First-principles data

## ZrVC2 in C2/m, -1.6% uniaxial strain along [100]
PET-OMat-S (machine-learned potential) results
volume: 11 Å^3/atom

## NdCoAl in Pnma
PBE results
volume: 19 Å^3/atom

## TiFeO3 in R3c, +1.5% biaxial strain in the (0001) plane
LDA results
highest spin moment of any atom: 3.755 μ_B
experiment: unstrained TiFeO3 (R-3): ordered moment 4 μB (for Fe, approximate, neutron diffraction)

## SnHfSi2O8 in Pmmm
MACE-MPA-0 (machine-learned potential) results
volume: 10 Å^3/atom

## ordered W0.25Mo0.75S2 in Pmm2
HSE06@PBE results
calculated band gap: 1.3 eV

## zirconium germanate in Pmn2_1, -1.5% biaxial strain in the (100) plane
HSE06@PBE results
calculated Eg^dir: 4.014 eV

## ordered Si0.5Ge0.5 in I-4m2
PBEsol results
E_f: 0.2 eV/atom

## AuInSn2 in P4mm, +1% biaxial strain in the (001) plane
PBEsol results
remark: doubtful: the k-mesh, or the interpolation on it, may be too coarse
electronic DOS in a window of about ±0.2 eV centered on the Fermi energy: 0.436 states/eV per atom
average Fermi velocity: 8.202 10⁵ m/s

## lead selenide, two-dimensional structure
PBEsol results
remark: without LO-TO splitting
ω_max(Γ): 171 cm-1

## Fe3Co2Ni in P4/mmm, -1.2% biaxial strain in the (001) plane
AM05 results
magnetization M: 2.0 μB/atom

## ordered Hf0.25Ti0.75Si in Pmn2_1, -0.5% biaxial strain in the (001) plane
LDA results
calculated band gap: 0.0 eV

## antifluorite Mg2Ge in Fm-3m, on the lattice of Mg2Si
r2SCAN results
arithmetic mean of the Voigt and Reuss shear moduli: 51.64 GPa
Young's modulus (Voigt–Reuss–Hill average): 120.3 GPa
stiffness matrix element C11: 129.8 GPa
stiffness matrix element C12: 24.81 GPa
stiffness matrix element C44: 51.08 GPa
experiment: unstrained Mg2Ge (Fm-3m): shear modulus 46.9 GPa (single crystal, isotropic average of measured single-crystal elastic constants), C11 118 GPa (single crystal, 298 K, adiabatic), C12 23 GPa (single crystal, 298 K, adiabatic), C44 46.5 GPa (sound velocities)

## InGaS2Te in Imm2
PET-MAD-S 1.6 (machine-learned potential) results
volume: 29 Å^3/atom

## Al2NP in Pmn21
PET-OMat-S (machine-learned potential) results
arithmetic mean of the Voigt and Reuss shear moduli: 61.59 GPa
Young's modulus (Voigt–Reuss–Hill average): 155.8 GPa

## Ru2Al3 in P6_3/mmc
PBE results
electronic DOS in a window of about ±0.2 eV centered on the Fermi energy: 0.495 states/eV per atom

## CdZnSeTe in P3m1, +2.4% uniaxial strain along [11-20], other dimensions held
PET-OMAD-S (machine-learned potential) results
remark: without LO-TO splitting
ω_max(Γ): 178 cm-1